At the GGA-PBEsol level, CoZr4N5 in I4/m (remark: not the ground state; without LO-TO splitting) shows a maximum zone-center phonon frequency (no LO-TO splitting) of 557 1/cm.
At the PET-MAD-S 1.6 (machine-learned potential) level, Ag2AlF5 in Immm (remark: without LO-TO splitting) shows a maximum zone-center phonon frequency (no LO-TO splitting) of 603 1/cm.
According to MACE-MPA-0 (machine-learned potential), CsHgN3O6 in R3 (remark: without LO-TO splitting) has a maximum zone-center phonon frequency (no LO-TO splitting) of 1413 1/cm.
According to SevenNet-0 (machine-learned potential), V2FeIr9 in P4/mmm (remark: not the ground state; without LO-TO splitting) has a maximum zone-center phonon frequency (no LO-TO splitting) of 240 1/cm.
At the HSE level, kotulskite (palladium monotelluride) (remark: without LO-TO splitting) shows a maximum zone-center phonon frequency (no LO-TO splitting) of 174 1/cm.
According to SevenNet-l3i5 (machine-learned potential), HfZrCo2Pd2Zn2 in P-4m2 (remark: without LO-TO splitting) has a maximum zone-center phonon frequency (no LO-TO splitting) of 184 1/cm.
According to MACE-MPA-0 (machine-learned potential), InGa4Al2N7 in R3m (remark: without LO-TO splitting) has a maximum zone-center phonon frequency (no LO-TO splitting) of 757 1/cm.
At the GGA-PBEsol level, Sc3ZnS in Cmcm (remark: without LO-TO splitting) shows a maximum zone-center phonon frequency (no LO-TO splitting) of 417 1/cm.
According to r²SCAN, hcp elemental tantalum (remark: without LO-TO splitting) has a maximum zone-center phonon frequency (no LO-TO splitting) of 192 1/cm.
At the MACE-MPA-0 (machine-learned potential) level, Sr2LaNbO6 in C2/m (remark: without LO-TO splitting) shows a maximum zone-center phonon frequency (no LO-TO splitting) of 714 1/cm.
At the GGA-PBEsol level, sellaite (magnesium difluoride) (biaxially strained by +2% in the (110) plane) (remark: without LO-TO splitting) shows a maximum zone-center phonon frequency (no LO-TO splitting) of 485 1/cm. Experimentally, unstrained MgF2 (P42/mnm) has a highest zone-centre phonon of 515 cm⁻¹ (polarized Raman scattering at room temperature).
According to GGA-PBEsol, Mg6WO8 in Fm-3m (remark: without LO-TO splitting) has a maximum zone-center phonon frequency (no LO-TO splitting) of 655 1/cm.
According to SevenNet-l3i5+D3(BJ) (machine-learned potential), In4GaScN6 in P3 (remark: without LO-TO splitting) has a maximum zone-center phonon frequency (no LO-TO splitting) of 586 1/cm.
At the PET-MAD-S 1.6 (machine-learned potential) level, Y4Ag3Hg in P4/mmm (remark: without LO-TO splitting) shows a maximum zone-center phonon frequency (no LO-TO splitting) of 156 1/cm.
According to MACE-MPA-0 (machine-learned potential), AlCo2Cu4 in P1 (remark: without LO-TO splitting) has a maximum zone-center phonon frequency (no LO-TO splitting) of 289 1/cm.
According to MACE-MPA-0 (machine-learned potential), Ca4BiSe2Cl in I4/mmm (remark: without LO-TO splitting) has a maximum zone-center phonon frequency (no LO-TO splitting) of 222 1/cm.
According to PET-OMat-S (machine-learned potential), CoPt6Mn5 in Cmmm (remark: without LO-TO splitting) has a maximum zone-center phonon frequency (no LO-TO splitting) of 252 1/cm.
At the rev-vdW-DF2 level, CdSiS in P3m1 (remark: without LO-TO splitting) shows a maximum zone-center phonon frequency (no LO-TO splitting) of 497 1/cm.
At the GGA-PBEsol level, HfTiCoSi2 in I-4m2 (remark: without LO-TO splitting) shows a maximum zone-center phonon frequency (no LO-TO splitting) of 550 1/cm.
At the MACE-MPA-0 (machine-learned potential) level, BaNi2Si in R3m (remark: without LO-TO splitting) shows a maximum zone-center phonon frequency (no LO-TO splitting) of 317 1/cm.
According to HSEsol, Rh5GaP in P4/mmm (remark: without LO-TO splitting) has a maximum zone-center phonon frequency (no LO-TO splitting) of 370 1/cm.
According to SevenNet-0 (machine-learned potential), VCrPt14 in Imm2 (remark: without LO-TO splitting) has a maximum zone-center phonon frequency (no LO-TO splitting) of 160 1/cm.
At the MACE-MPA-0 (machine-learned potential) level, Au4AlGa3O8 in P1 (remark: doubtful: it relaxed to a cell whose proportions differ from the given one's by over 8%; without LO-TO splitting) shows a maximum zone-center phonon frequency (no LO-TO splitting) of 743 1/cm.
According to PET-MAD-S 1.6 (machine-learned potential), SrSnF6 in R-3 (remark: doubtful: it relaxed to a cell whose proportions differ from the given one's by over 8%; without LO-TO splitting) has a maximum zone-center phonon frequency (no LO-TO splitting) of 601 1/cm.
According to PET-MAD-S 1.6 (machine-learned potential), GaAl4N2As3 in I-4m2 (remark: without LO-TO splitting) has a maximum zone-center phonon frequency (no LO-TO splitting) of 582 1/cm.
According to PET-OMat-S (machine-learned potential), Ga5AlP4As2 in Cm (remark: without LO-TO splitting) has a maximum zone-center phonon frequency (no LO-TO splitting) of 424 1/cm.
According to HSE, Ca2SnN2 in C2/m (remark: without LO-TO splitting) has a maximum zone-center phonon frequency (no LO-TO splitting) of 552 1/cm.
According to GFN1-xTB (tight binding), Bi2SbSe4 in Imma (remark: doubtful: it relaxed to a cell whose proportions differ from the given one's by over 8%; without LO-TO splitting) has a maximum zone-center phonon frequency (no LO-TO splitting) of 194 1/cm.
At the MACE-MPA-0 (machine-learned potential) level, LaRuSnSi in P21/m (remark: without LO-TO splitting) shows a maximum zone-center phonon frequency (no LO-TO splitting) of 367 1/cm.
According to r²SCAN, NaBaAgHfS4 in I-4 (remark: without LO-TO splitting) has a maximum zone-center phonon frequency (no LO-TO splitting) of 373 1/cm.
At the SevenNet-l3i5 (machine-learned potential) level, PbBi2Ta2O9 in I4/mmm (remark: without LO-TO splitting) shows a maximum zone-center phonon frequency (no LO-TO splitting) of 749 1/cm.
At the AM05 level, SrHSeBr in P63mc (remark: without LO-TO splitting) shows a maximum zone-center phonon frequency (no LO-TO splitting) of 2348 1/cm.